MnSiO3 (space group Cc) was studied in HSE06 hybrid DFT, where its theoretical band gap equals 4.0 eV.
Within r²SCAN+U, Sr2FeWO6 (space group P1, triclinic) is found to have a theoretical band gap of 0.7 eV.
Within DD-r²SCANH with spin-orbit coupling, orthorhombic SrPbO3 (space group Pnma, orthorhombic) is found to have a theoretical band gap of 1.8 eV. Experiment gives SrPbO3 (Pnma) a band gap of 1.76 eV (optical).
Rb5S2Cl (space group Pnma, orthorhombic) was studied in HSE06 hybrid DFT, where its theoretical band gap equals 2.5 eV.
ThNF (space group R-3m, rhombohedral) was studied in HSE06 hybrid DFT, where its theoretical band gap equals 3.3 eV. Experiment gives it a band gap of 3.0 eV (approximate experimental value).
Ba2PI (space group R-3m, rhombohedral) was studied in HSEsol, where its theoretical band gap equals 1.8 eV.
Within GGA-PBE, La2WO6 (space group P-3m1, trigonal) is found to have a theoretical band gap of 2.8 eV.
ordered NbSe1.5S0.5 (space group P3m1, trigonal) was studied in HSE06 hybrid DFT, where its theoretical band gap equals 0.0 eV.